Calculated properties

At the LDA level, a (010)-oriented WCoPt surface in Imm2 (9.2 Å thick) (remark: doubtful: it includes the strain energy of another functional's geometry) shows a surface energy σ of 3.74 J/m².
According to PBEsol, neutral Co on the Ni site (Co_{Ni}) in FeCoNi4S8 in I-4m2 (simulation box of 28 atoms) has a near-Fermi-level density of states (DOS, window half-width ≈ 0.4 eV) of 0.515 states/eV per atom.
In the lab, BaO (Fm-3m) shows an ionisation energy of 5 eV (photoemission threshold). At the r2SCAN level, a (10-10)-oriented barium monoxide surface in P6_3/mmc (3.9 Å thick) shows an E_vac − E_VBM of 3.08 eV.
According to PBEsol, Ag substituting for Pd in La2CoPdC in P4/mmm (1 in 6) has a near-Fermi-level density of states (DOS, window half-width ≈ 0.4 eV) of 0.559 states/eV per atom.
At the r2SCAN level, YPt6B2 in P6/mmm shows a near-Fermi-level density of states (DOS, window half-width ≈ 0.4 eV) of 0.291 states/eV per atom.
According to PBEsol, CsNa2TaSe4 in I-42m has a ⟨ε_∞⟩ of 4.400 and a directionally averaged long-wavelength refractive index of 2.098.
At the r²SCAN+SOC level, C-site N (N_{C}) in Y6In2C in Fm-3m (substitution level 1/4) shows a near-Fermi-level density of states (DOS, window half-width ≈ 0.4 eV) of 0.710 states/eV per atom.
In the lab, PtTe (R-3m) shows a band gap of 0 eV (a metal, no gap). At the HISS level, PtTe in P4_2/mmc (remark: doubtful) shows a computed band gap E_g of 0.39 eV.
According to r²SCAN+SOC, the (110) surface of Mg3Au2Zn in P4/mmm (11.7 Å film) has a vacuum work function of 4.07 eV.
According to r2SCAN, Y3RhPd2Ga3 in P-62m has a near-Fermi-level density of states (DOS, window half-width ≈ 0.4 eV) of 0.649 states/eV per atom.
According to HSE06, a (100) slab of Pd7In (approximately 8 Å thick, with Mg on the outermost In sites) has a computed band gap E_g of 0.00 eV.
According to HSE06, a (110)-oriented Tl2Cu2GeTe4 surface in Fmm2 (4.1 Å thick) has a surface energy σ of 0.21 J/m².
According to PBEsol, ordered ScTe0.5Se0.5 in R-3m has a cell volume per atom of 22.0 Å^3/atom.
At the AM05 level, S-site Br (Br_{S}) in a sheet of GaSF (substitution level 1/12) (remark: doubtful) shows a vacuum work function of 2.88 eV.
According to BEEF-vdW, a (110)-oriented MgTiCuIn surface in P4mm (6.4 Å thick) (remark: doubtful: it includes the strain energy of another functional's geometry) has a surface energy σ of 1.05 J/m².
Experiment gives Sr3V2O8 (R-3m) a band gap of 3.75 eV (powder, UV-vis diffuse reflectance). At the DD-r²SCANH level, strontium orthovanadate in R-3m shows a computed largest eigenvalue gap in the neighborhood of the Fermi level of 6.627 eV and a computed E_LUMO − E_HOMO of 6.627 eV.
According to LDA, Al substituting for Si in NpNi2Si2 in I4/mmm (1 in 16) has a near-Fermi-level density of states (DOS, window half-width ≈ 0.4 eV) of 1.770 states/eV per atom, a spin polarisation near the Fermi level of -0.16 %, a total spin magnetic moment of the cell of 0.544 Bohr magnetons and a largest single-site spin moment (m_max) of 3.211 Bohr magnetons.
At the PBEsol level, Y2RuF2 in I4/mmm shows a lowest zone-center optical phonon frequency (negative if imaginary) of 90.16 1/cm.
At the HSE06 level, the (100) surface of CaRh2Si2 in I4/mmm (4.0 Å film) (remark: doubtful: it includes the strain energy of another functional's geometry) shows a surface energy σ of 1.75 J/m².
According to PBEsol, Cl substituting for S in AgCuHgSiS4 in I-4 (1 in 16) has a computed largest eigenvalue gap in the neighborhood of the Fermi level of 0.274 eV and a computed E_LUMO − E_HOMO of 0.000 eV.
According to PBEsol, Sr2Sn2Se3S in Cm has a formation energy per atom of -1.28 eV atom⁻¹.
According to r2SCAN, the (100) surface of Mg5Zn4 in I4/mmm (4.4 Å film) has an average nearest-neighbor distance ⟨d_NN⟩ of 2.724 angstrom, a film thickness (nucleus to nucleus) of 3.234 angstrom and a shortest interatomic distance d_min of 2.573 angstrom.
According to LDA, HfSn2S2Te2Se2 in Cm has a computed band gap E_g of 0.00 eV.
At the PBEsol level, a (001)-oriented Pt8Te surface in I4/mmm (7.9 Å thick) shows a surface energy σ of 1.80 J/m².